| Formula | Symmetry | System | measured | Functional | Remark | Result |
|---|---|---|---|---|---|---|
| LiMgN | P42/mmc, No. 131 | - | - | PBEsol | - | frequency of the highest optical mode at Γ in the computed cell 635.9 cm⁻¹ |
| ZrSiC2 | P3m1 | P3m1 order with 38% unlike pairs | - | PBEsol | - | frequency of the highest optical mode at Γ in the computed cell 836.8 cm⁻¹; energy difference ΔE with respect to the P63mc ordered configuration -38.93 meV atom⁻¹ |
| NaTaO3 | R3c | - | - | r2SCAN | - | frequency of the highest optical mode at Γ in the computed cell 953.7 cm⁻¹ |
| GeO | P4/nmm, No. 129 | - | - | rev-vdW-DF2 | - | frequency of the highest optical mode at Γ in the computed cell 471.2 cm⁻¹ |
| L10 MnPt | - | (001) plane strained biaxially by +1% | - | PET-OMat-S (machine-learned potential) | doubtful: it relaxed to a cell whose proportions differ from the given one's by over 8% | frequency of the highest optical mode at Γ in the computed cell 223.4 cm⁻¹; strain energy per atom 1.135 meV atom⁻¹; half-trace of the in-plane stress tensor (compression negative) 1.175 GPa |
| Al2NP | Ima2, No. 46 | - | - | r2SCAN+D3(BJ) | - | frequency of the highest optical mode at Γ in the computed cell 667.2 cm⁻¹; energy difference ΔE with respect to the R3m ordered configuration -31.86 meV atom⁻¹ |
| FeSbO4 | Cmmm | +2.4% uniaxial strain along [010], other dimensions held | - | r2SCAN | - | frequency of the highest optical mode at Γ in the computed cell 736.0 cm⁻¹; maximum local spin moment 3.940 μ_B; strain energy per atom 5.442 meV atom⁻¹; uniaxial stress (tension positive) 6.239 GPa |
| TiSiO4 | R3m, No. 160 | - | - | SevenNet-0 (machine-learned potential) | - | frequency of the highest optical mode at Γ in the computed cell 1156 cm⁻¹; energy difference ΔE with respect to the F-43m ordered configuration 17.18 meV atom⁻¹ |
| Sr2TiIrO6 | P4/mcc, No. 124 | - | - | MACE-MPA-0 (machine-learned potential) | - | frequency of the highest optical mode at Γ in the computed cell 744.6 cm⁻¹; energy difference ΔE with respect to the I4/m ordered configuration 15.82 meV atom⁻¹ |
| B2 MgAu | Pm-3m, No. 221 | - | - | SevenNet-l3i5 (machine-learned potential) | - | frequency of the highest optical mode at Γ in the computed cell 224.4 cm⁻¹ |
| CsKSnCl6 | P4/nmm | - | - | MACE-MPA-0 (machine-learned potential) | - | frequency of the highest optical mode at Γ in the computed cell 296.4 cm⁻¹; energy difference ΔE with respect to the F-43m ordered configuration -3.532 meV atom⁻¹ |
| Sc2OSeTe | Cm, No. 8 | - | - | MACE-MPA-0 (machine-learned potential) | - | frequency of the highest optical mode at Γ in the computed cell 424.8 cm⁻¹ |
| AgFeO2 | Cmcm, No. 63 | uniaxial ε_[100] = +3%, ε⊥ = 0 | - | PBE | - | frequency of the highest optical mode at Γ in the computed cell 572.2 cm⁻¹; maximum local spin moment 3.655 μ_B; strain energy per atom 5.878 meV atom⁻¹ |
| MnSe | I-4m2, No. 119 | (110) plane strained biaxially by -1.2% | - | SevenNet-0 (machine-learned potential) | doubtful | frequency of the highest optical mode at Γ in the computed cell 215.4 cm⁻¹; strain energy per atom 0.871 meV atom⁻¹; half-trace of the in-plane stress tensor (compression negative) -0.450 GPa |
| MoS2 | - | sheet | - | PBEsol | - | frequency of the highest optical mode at Γ in the computed cell 461.7 cm⁻¹ |
| NiO | R-3m, No. 166 | strained +5.4% in shear between [11-20] and [1-100] | unstrained NiO (R-3m): ordered moment = 1.94 μB (for Ni, 2 K, neutron powder diffraction) | RPBE | - | frequency of the highest optical mode at Γ in the computed cell 429.0 cm⁻¹; maximum local spin moment 1.414 μ_B; strain energy per atom 6.289 meV atom⁻¹; shear stress component 4.083 GPa |
| Fe | I4/mmm, No. 139 | (110) plane strained biaxially by -3.6% | - | MEAM (force field) | - | frequency of the highest optical mode at Γ in the computed cell 258.5 cm⁻¹; strain energy per atom 7.629 meV atom⁻¹; half-trace of the in-plane stress tensor (compression negative) -4.183 GPa |
| AgGaS2 | Pmn21, No. 31 | using the InGaS2 cell parameters | - | PBEsol | - | frequency of the highest optical mode at Γ in the computed cell 415.2 cm⁻¹ |
| LiTaO3 | P4/mbm | - | - | PBE | - | frequency of the highest optical mode at Γ in the computed cell 875.9 cm⁻¹ |
| face-centered tetragonal In | - | - | - | MACE-MPA-0 (machine-learned potential) | - | frequency of the highest optical mode at Γ in the computed cell 88.50 cm⁻¹ |
| B2 MnZn | Pm-3m, No. 221 | (001) plane strained biaxially by -1.6% | - | MACE-MPA-0 (machine-learned potential) | - | frequency of the highest optical mode at Γ in the computed cell 226.7 cm⁻¹; strain energy per atom -0.271 meV atom⁻¹; half-trace of the in-plane stress tensor (compression negative) 0.345 GPa |
| Sr2HfZrO6 | Pmna, No. 53 | - | - | SevenNet-l3i5 (machine-learned potential) | - | frequency of the highest optical mode at Γ in the computed cell 788.2 cm⁻¹; energy difference ΔE with respect to the C2/m ordered configuration 1.595 meV atom⁻¹ |
| B1 ScN | - | - | - | MACE-MPA-0 (machine-learned potential) | - | frequency of the highest optical mode at Γ in the computed cell 531.0 cm⁻¹ |
| WCo | Pm-3m, No. 221 | - | - | EAM (force field) | - | frequency of the highest optical mode at Γ in the computed cell 239.5 cm⁻¹ |
| MgHgTe2 | Imma, No. 74 | - | - | PET-MAD-S 1.6 (machine-learned potential) | - | frequency of the highest optical mode at Γ in the computed cell 228.3 cm⁻¹; energy difference ΔE with respect to the P4/mmm ordered configuration 20.87 meV atom⁻¹ |
| CdCl2 | R-3m, No. 166 | - | - | r2SCAN+rVV10 | - | frequency of the highest optical mode at Γ in the computed cell 239.6 cm⁻¹ |
| NaAg2PS4 | P-42c | - | - | LDA | - | frequency of the highest optical mode at Γ in the computed cell 529.0 cm⁻¹; energy difference ΔE with respect to the I-42m ordered configuration 56.19 meV atom⁻¹ |
| SeO2 | P41212, No. 92 | - | - | SevenNet-0 (machine-learned potential) | - | frequency of the highest optical mode at Γ in the computed cell 838.4 cm⁻¹ |
| rhombohedral Sb | R-3m, No. 166 | - | - | PBE | - | frequency of the highest optical mode at Γ in the computed cell 146.0 cm⁻¹ |
| Sr2HfRuO6 | P4/mcc, No. 124 | - | - | SevenNet-0 (machine-learned potential) | - | frequency of the highest optical mode at Γ in the computed cell 785.5 cm⁻¹; energy difference ΔE with respect to the I4/m ordered configuration 11.87 meV atom⁻¹ |
| TlMnF4 | P-43m, No. 215 | - | - | MACE-MPA-0 (machine-learned potential) | - | frequency of the highest optical mode at Γ in the computed cell 412.2 cm⁻¹ |
| CaSnO2 | Pmma | - | - | PBEsol | - | frequency of the highest optical mode at Γ in the computed cell 434.1 cm⁻¹; direction-averaged hole mass mh (harmonic mean) 0.454 m₀ |